Computed values

Task: estimate the PET-OMat-S (machine-learned potential) result for a neutral missing Sc atom (V_Sc) (site 2 of 2) in Al2InYSc2N6 (P1) (36-atom cell, μi = μi(pure element)).
Answer: defect formation enthalpy ΔHf 9.03 eV

Experimentally, CrNa2O4 (Cmcm) has a = 5.862, b = 9.251, c = 7.145 Å (diffraction, on the paper's own axes).
Task: estimate the r2SCAN result for CrNa2O4 (Cmcm) (remark: doubtful).
Answer: lattice parameter a 5.840 Å, unit-cell parameter b 9.151 Å and cell length c 7.085 Å

Task: estimate the HSE06 result for Ag on the Mg site (Ag_Mg) (site 1 of 4) in ZnMg7S8 (Cmmm) (1 out of 21).
Answer: calculated largest energy gap near the Fermi level 1.728 eV, calculated HOMO-LUMO energy gap ΔEHL 0.712 eV, cell spin magnetic moment 1 μB and highest spin moment of any atom 0.239 μB

Q: What does AM05 give for a neutral Cu vacancy in PtNiCuAl2 (P3m1) (30-atom cell, from the pure elements) (remark: doubtful: it includes the strain energy of another functional's geometry)?
A: The defect formation enthalpy ΔHf is 1.11 eV.

Q: What does PBE give for Sc2CN (P4/mmm)?
A: The bulk modulus B0 is 173 GPa.

Task: estimate the r2SCAN result for VHfN2 (11-20) (P-6m2) (5.9 Å thin film).
Answer: E_vac − EF 3.82 eV

Task: estimate the HSE06@PBE result for CdSnSi2O6 (C2/c).
Answer: calculated largest energy gap near the Fermi level 4.131 eV and calculated HOMO-LUMO energy gap ΔEHL 4.131 eV

Q: What does MACE-MPA-0 (machine-learned potential) give for Zn2CdO3 (11-20) (P3m1) (8.4 Å thin film)?
A: The γ_surf is 0.69 J/m2.